SbCl5 (P21/c): calculated and measured properties

Volume
- calculated, DFT-LDA: 24.79 Å³/atom
- calculated, rVV10: 26.98 Å³/atom
- calculated, r²SCAN+D4: 27.75 Å³/atom
- calculated, PET-MAD-S 1.6+D3(BJ) (machine-learned potential): 27.18 Å³/atom
- calculated, r²SCAN+D3(BJ): 27.4 Å³/atom
- calculated, HSE06+D3: 30.02 Å³/atom
- calculated, r²SCAN+rVV10: 26.93 Å³/atom
- lab: 27.27 Å³/atom (diffraction)